formula	symmetry	case	theory	remark	result	expt.
K5NaSb2O8	P2	-	MACE-MPA-0+D3(BJ) (machine-learned potential)	-	energy of formation -1.80 eV per atom	-
RbAuC2N2	R-3	-	GGA-PBE	-	energy of formation -0.16 eV per atom	-
Y3Ru	Pnma	(100) surface, 3.6 Å thick film	GGA-PBEsol	-	surface energy 1.18 J/m²	-
Al2Ga4PN5	P1	-	GGA-PBEsol	-	mean distance from Al to its 3 nearest neighbours 1.911 Å	-
ordered In0.75Ga0.25Se	Pm	-	PET-OMat-S+D3(BJ) (machine-learned potential)	-	shear modulus (Hill average) 15.51 GPa; Young's modulus (Hill average) 39.17 GPa; highest zone-centre vibration of the computed cell 250.6 cm⁻¹; energy of mixing from InSe and GaSe in the R3m structure 12.21 meV/atom	-
orthorhombic NaO4Cl	Cmcm	-	GGA-PBE	-	mean electronic relative permittivity 2.168; long-wavelength refractive index (mean over directions) 1.472	refractive index 1.4617 (at 589 nm, anisotropic crystal)
HfSnS4	Imma	-	MACE-MPA-0 (machine-learned potential)	-	volume 23.9 Å³ per atom	-
WVS4	P-6m2	substitutional Br impurity at the S site (next to 3 V), with 25% bromine	r²SCAN	-	net spin moment of the cell 0.000 μB; largest spin moment on one atom 0.000 μB	-
Zr5Al2C3	R-3m	neutral vacancy on the Zr sublattice (site 1 of 3), vs. pure elements, 30 atoms/cell	PET-OMat-S (machine-learned potential)	-	defect formation energy 7.09 eV	-
TiGeSi	C2/c	(001) surface, 8.6 Å thick film	GGA-PBEsol	-	work function 3.93 eV	-
BaSrZrTiO6	F-43m	-	GGA-PBE	doubtful: the cell and its end members may not have kept one structure	energy of mixing from Ba2ZrTiO6 and Sr2ZrTiO6 in the Fm-3m structure 4.922 meV/atom	-
YCu	Pm-3m	-	GGA-PBE	-	density of states within about 0.2 eV of the Fermi level 0.581 states/eV per atom; mean Fermi velocity 5.864 10⁵ m/s	-
MgZnSSe	P3m1	(11-20) surface, 6.1 Å thick film	RPBE	-	electron affinity 3.17 eV	-
WTe2	-	Re substituting for W in a sheet, 1 in 12	LDA	-	calculated widest gap near the Fermi level 0.862 eV; calculated gap between filled and empty levels 0.000 eV	-
AlIn2GaTe4	I222	-	GGA-PBEsol	-	highest zone-centre vibration of the computed cell 197.6 cm⁻¹	-
Zn4Se2TeS	I-42m	(100) surface, 11.4 Å thick film	HSE06@PBE	-	calculated band gap 1.39 eV	-
rock-salt CaSe	Fm-3m	-	LDA	-	volume 24.6 Å³ per atom	-
InNbO4	P2/c	substitutional W impurity at the Nb site, 1 out of 4	r²SCAN	-	calculated widest gap near the Fermi level 3.156 eV; calculated gap between filled and empty levels 0.265 eV	-
ordered Sn0.5Si0.5O2	Pc	(010) surface, 16.0 Å thick film	MACE-MPA-0+D3(BJ) (machine-learned potential)	-	surface energy 0.80 J/m²	-
InGaAs2	Pmc21	-	GGA-PBEsol	-	density 5.487 g/cm³; mean distance to the nearest neighbour 2.496 Å; lattice constant a 4.128 Å; lattice constant b 7.189 Å; lattice constant c 6.820 Å; mean distance from As to its 4 nearest neighbours 2.544 Å	-
orthorhombic GeS	-	-	HSE	-	calculated smallest direct gap 1.802 eV	smallest direct gap 1.6 eV (single crystal, room-temperature absorption)
CoPd	P-3m1	(10-10) surface, 6.8 Å thick film	r²SCAN	doubtful: it includes the strain energy of another functional's geometry	surface energy 1.62 J/m²	-
ZnCdIn4O8	F-43m	-	GGA-PBEsol	-	density 6.792 g/cm³; mean distance to the nearest neighbour 2.128 Å; lattice constant a 9.078 Å; mean distance from Cd to its 4 nearest neighbours 2.165 Å; mean distance from Zn to its 4 nearest neighbours 2.063 Å	-
orthorhombic NiGe	Pnma	-	LDA	-	lattice constant a 5.237 Å; lattice constant b 3.426 Å; lattice constant c 5.679 Å; density 8.560 g/cm³; mean distance to the nearest neighbour 2.298 Å; shortest distance between two atoms 2.298 Å	a = 5.4, b = 3.45, c = 5.85 Å (powder, X-ray diffraction, on the paper's own axes)